- V3OBr6 [C2/m]: r2SCAN+rVV10 magnetic moment per atom 0.00 μ_B/atom
- BaOsB [P4/nmm]: r2SCAN V/N 26.9 Å^3/atom
- RbLuS2 [R-3m]: r2SCAN static dielectric constant κ 11.0
- CsZnBr3 [R3m]: r2SCAN calculated band gap Eg 3.45 eV
- La2V2C3 [C2/m]: r2SCAN, from the Fermi surface direction-averaged plasma frequency 2.15 eV
- RbIn(CO3)2 [C2/c]: HSE06 magnetic moment per atom 0.00 μ_B/atom
- Rb3GaTe3 [P63/m]: r2SCAN ΔHf -1.01 eV/atom
- RbBa2SbO [P4/mmm]: r2SCAN+rVV10 D_calc 5.26 g/cm³, formation energy ΔEcp relative to the most competing phases 43 meV/atom, atomization energy per atom 3.88 eV/atom
- YAsS [P4/nmm]: r2SCAN magnetic moment per atom 0.00 μ_B/atom
- ZrGa2 [Cmmm], compare: structure: LDA V_LDA 16.82 Å^3/atom, LDA formation energy -0.634 eV/atom; vs experiment: volume 17.69 Å³/atom (diffraction)
- NaLiSn [P63/mmc]: r2SCAN+rVV10 D_calc 3.70 g/cm³, formation energy ΔEcp relative to the most competing phases 80 meV/atom, atomization energy per atom 2.34 eV/atom, electronic DOS g(EF) 0.27 per eV per atom
- corderoite (Hg3S2Cl2) [I213]: HSE06 calculated band gap Eg 3.10 eV; vs experiment: band gap 2.56 eV (indirect)
- Ni2AsPo2 [P63/mmc]: r2SCAN+rVV10 V/N 21.3 Å^3/atom
- LaRhGeSi [Cmcm]: r2SCAN V/N 19.9 Å^3/atom
- CaTl2 [P63/mmc], wavelength: 633, thickness: 10: r2SCAN C* 1, integrated solar absorptance A_sol of an optically flat surface 38 %, luminous transmittance in daylight (10 nm film) 14 %, width of the photon-energy interval showing hyperbolic behaviour 0.00 eV, reflectance difference between polarizations at 633 nm 6 points
- TlRa2NbO6 [Fm-3m]: DD-RSH-CAM with spin-orbit coupling calculated lowest direct band-to-band transition energy minus band gap in DD-RSH-CAM 0.30 eV